DFT results

Within DFT (r2SCAN), InGa₄N₅ [Imm2] is found to have a bulk modulus of 181 GPa.
Within rev-vdW-DF2, SiS₂ [P6₃22] (remark: without LO-TO splitting) is found to have a top optical phonon of 616 cm⁻¹. Measurements on SiS2 (bulk chain structure of edge-sharing tetrahedra, Ibam) find a highest zone-centre phonon of 630 cm⁻¹ (Raman).
Within r2SCAN+SOC, Nb₄Mo₃Pt [Pmmm] (+1.5% biaxial strain in the (001) plane) is found to have a density of states within about 0.2 eV of the Fermi level of 0.655 states/eV per atom, an energy relative to the unstrained cell of 7.148 meV/atom and a mean in-plane stress, positive in tension of 4.488 GPa.
Within PET-MAD-S 1.6 (machine-learned potential), Mg₆Pd₂Al [P3̄m1] is found to have a lowest optical phonon at the zone centre (negative if imaginary) of 60.31 cm⁻¹.
Within DFT (r2SCAN), Sn2Cd3STe4 [R3m] is found to have a volume of 35.6 Å³ per atom.
Within r2SCAN+D4, SrGa₂O₄ [Fd3̄m] is found to have a static permittivity of 12.1. In the lab, SrGa2O4 (phase not stated) shows a static permittivity of 9.2 (ceramic, at microwave frequency, sintered at 1275 C).
TaVSi2Sb2 [P4mm] was studied in vdW-DF3-opt1, where its volume equals 17.2 Å³ per atom.
Within r2SCAN+rVV10, NbV₅N₃ [Cm] is found to have a density of states within about 0.4 eV of the Fermi level of 0.568 states/eV per atom.
Within MN12-SX, Na₂InAlS₄ [I4̄] is found to have a theoretical band gap of 3.48 eV.
ZrNbCN [P2₁/m] was studied in DFT-PBEsol, where its bulk modulus equals 283 GPa.
Sc3WO [Pm-3m] (on the lattice of Sc3NbO) was studied in DFT-PBEsol, where its density of states within about 0.2 eV of the Fermi level equals 0.600 states/eV per atom, its Drude plasma energy (mean over directions) equals 3.749 eV and its resistivity times mean free path, ρλ (mean over directions) equals 15.80 10⁻¹⁶ Ω m².
Within DFT (r2SCAN), Mg3CaO4 [Cmmm] is found to have a density of 3.512 g/cm³, a mean distance to the nearest neighbour of 2.149 Å, a lattice constant a of 6.195 Å, a lattice constant b of 8.747 Å, a lattice constant c of 3.089 Å and a mean distance from the Mg site to its 6 nearest neighbours of 2.162 Å.